First-principles data

Calculations on Ta2Pd2GeSi (Pmc21) with MACE-MPA-0 (machine-learned potential) yield an energy of formation of -0.52 eV/atom.
Calculations on rock-salt YN (Fm-3m, cubic) with PBEsol yield a shear modulus (Hill average) of 128.7 GPa, a Young's modulus (Hill average) of 308.7 GPa, an elastic constant C11 of 348.3 GPa, an elastic constant C12 of 82.41 GPa, an elastic constant C44 of 126.0 GPa and a Poisson's ratio (Hill average) of 0.199.
Calculations on ScCo2C (P6_222, hexagonal) (under uniaxial strain of +1.2% in the [1-100] direction) with r2SCAN yield a density of states within about 0.4 eV of the Fermi level of 0.825 states/eV per atom, an energy relative to the unstrained cell of 1.152 meV/atom and a uniaxial stress, positive in tension of 2.654 GPa.
Calculations on Pd2CuIn (P4/mmm) with HSE06 yield a density of states within about 0.2 eV of the Fermi level of 0.167 states/eV per atom and a mean Fermi velocity of 6.931 10⁵ m/s.
Calculations on Ba2SrIn3Sn3H3 (R3) with r2SCAN yield a median energy of the optical transitions of 2.588 eV.
With r²SCAN+rVV10, we obtain for HfSiGe2 (Amm2, orthorhombic) a density of states within about 0.2 eV of the Fermi level of 0.442 states/eV per atom.
With PET-MAD-S 1.6 (machine-learned potential), we obtain for Ge2Mg2S3Te (Cm) a volume of 21.8 Å³/atom.
Calculations on ordered GaAs0.4Sb0.6 (R3m, rhombohedral) (+1.5% biaxial strain parallel to (0001)) with r2SCAN yield a strain normal to the (0001) plane of -0.666 %.
Calculations on AgPd5Cd2 (I4/mmm) with MVS yield a computed band gap of 0.00 eV.
With HSE06, we obtain for Pb2NbO4 (I4/mmm, tetragonal) (fixed Ba2NbO4 cell) a computed band gap of 0.00 eV.
With PBEsol+SOC, we obtain for V6ON5 (I4/mmm, tetragonal) (fixed Nb6ON5 cell) a density of states within about 0.4 eV of the Fermi level of 0.900 states/eV per atom, a largest spin moment on one atom of 0.431 μB and a largest orbital moment on one atom, in size of 0.006 μB.
With PBEsol+DMFT, we obtain for Co6Ga5Al (Cmmm, orthorhombic) a largest lasting moment of a d shell in the paramagnet of 0.205 μB, a largest instantaneous moment of a d shell of 1.363 μB and a mass enhancement of the quasiparticles of 1.473.
With PET-MAD-S 1.6 (machine-learned potential), we obtain for SrPd2Sn2 (P4/nmm, tetragonal) (remark: without LO-TO splitting) a top optical phonon of 179 cm-1.
With PBEsol, we obtain for CaSn2Se3 (P-3m1, trigonal) a shear modulus (Hill average) of 30.49 GPa, a Young's modulus (Hill average) of 77.09 GPa, an elastic constant C11 of 91.45 GPa, an elastic constant C12 of 28.30 GPa and an elastic constant C13 of 42.21 GPa.
Calculations on Sb3Ga3N5As (P3m1, trigonal) (at p = 2 GPa) with rev-vdW-DF2 yield a density of states within about 0.4 eV of the Fermi level of 0.261 states/eV per atom.
With HSE06, we obtain for tetragonal SrTiO3 (I4/mcm) (-0.75% biaxial strain in the (110) plane) a volume of 11.7 Å³/atom. In experiments on unstrained SrTiO3 (I4/mcm), the volume is 11.84 Å³/atom (diffraction).